First-principles data

Cd2Bi (Fmmm) by PBE (remark: doubtful) → density 9.056 g/cm³, mean distance to the nearest neighbour 3.129 Å, lattice constant a 4.510 Å, lattice constant b 5.104 Å, lattice constant c 13.82 Å, shortest distance from Bi to another atom 3.324 Å
orthorhombic Co₄HfZrV₄ (No. 65) by PBEsol → density 8.301 g/cm³, mean distance to the nearest neighbour 2.397 Å, lattice constant a 5.378 Å, lattice constant b 9.810 Å, lattice constant c 5.378 Å, mean distance from the V site to its 5 nearest neighbours 2.300 Å
hexagonal SnSTe (No. 186) by PBE+D3(BJ) → density 5.992 g/cm³, mean distance to the nearest neighbour 2.818 Å, lattice constant a 3.559 Å, lattice constant c 14.07 Å, mean distance from the Sn site to its 6 nearest neighbours 2.930 Å
tetragonal SnCdO₂ (No. 129) by rev-vdW-DF2 → density 6.640 g/cm³, mean distance to the nearest neighbour 2.241 Å, lattice constant a 4.053 Å, lattice constant c 8.011 Å, mean distance from the Cd site to its 4 nearest neighbours 2.223 Å
tetragonal PbBi (No. 123) by PBE → density 10.77 g/cm³, mean distance to the nearest neighbour 3.530 Å, lattice constant a 3.530 Å, lattice constant c 5.148 Å, mean distance from the Pb site to its 12 nearest neighbours 3.567 Å
orthorhombic BiNbSe₄ (No. 65) by PBEsol → density 6.224 g/cm³, mean distance to the nearest neighbour 2.601 Å, lattice constant a 9.291 Å, lattice constant b 9.353 Å, lattice constant c 3.793 Å, mean distance from the Se site to its first shell of neighbours 2.562 Å
monoclinic AgBiO₂ (No. 12) by LDA → density 8.368 g/cm³, mean distance to the nearest neighbour 2.044 Å, lattice constant a 12.21 Å, lattice constant b 3.500 Å, lattice constant c 6.548 Å, β of the conventional cell 98.27 °
monoclinic InGa₃AlAs₅ (No. 5), C2 order with 50% unlike pairs by PBEsol → density 5.066 g/cm³, mean distance to the nearest neighbour 2.476 Å, lattice constant a 5.756 Å, lattice constant b 28.71 Å, lattice constant c 5.756 Å, β of the conventional cell 90.02 °
tetragonal TaNiIn₂ (No. 139) by PBEsol → density 11.19 g/cm³, mean distance to the nearest neighbour 2.853 Å, lattice constant a 4.035 Å, lattice constant c 8.557 Å, mean distance from the In site to its 12 nearest neighbours 2.911 Å
monoclinic Hg₂ZnS₂Se (No. 8) by LDA → density 7.162 g/cm³, mean distance to the nearest neighbour 2.396 Å, lattice constant a 13.46 Å, lattice constant b 4.015 Å, lattice constant c 5.778 Å, β of the conventional cell 115.1 °
rhombohedral CuBiS₃ (No. 161), at 6 GPa by PBEsol → density 6.771 g/cm³, mean distance to the nearest neighbour 2.387 Å, shortest distance from Bi to another atom 2.762 Å
rock-salt ZnO (Fm-3m) by PBEsol → density 6.923 g/cm³, mean distance to the nearest neighbour 2.137 Å, lattice constant a 4.274 Å, shortest distance from Zn to another atom 2.137 Å; vs measured: density = 6.91 g/cm³ (rock salt), a = 4.28 Å (powder, energy-dispersive synchrotron X-ray diffraction)
rhombohedral ZrTaSiN (No. 160) by LDA → density 9.247 g/cm³, mean distance to the nearest neighbour 2.294 Å, lattice constant a 3.232 Å, lattice constant c 18.72 Å, mean distance from the Ta site to its 3 nearest neighbours 2.148 Å
hexagonal TaMnFe₄ (No. 187) by PBE → density 10.04 g/cm³, mean distance to the nearest neighbour 2.488 Å, lattice constant a 4.749 Å, lattice constant c 7.778 Å, mean distance from the Ta site to its 16 nearest neighbours 2.820 Å
rhombohedral HfTaCSi (No. 160) by r2SCAN → density 11.29 g/cm³, mean distance to the nearest neighbour 2.342 Å, lattice constant a 3.207 Å, lattice constant c 19.80 Å, mean distance from the Hf site to its 3 nearest neighbours 2.247 Å
HfTi2VSi4 (Pmmm) by PBE → density 6.070 g/cm³, mean distance to the nearest neighbour 2.587 Å, lattice constant a 3.615 Å, lattice constant b 4.367 Å, lattice constant c 7.583 Å, mean distance from the Hf site to its 12 nearest neighbours 2.825 Å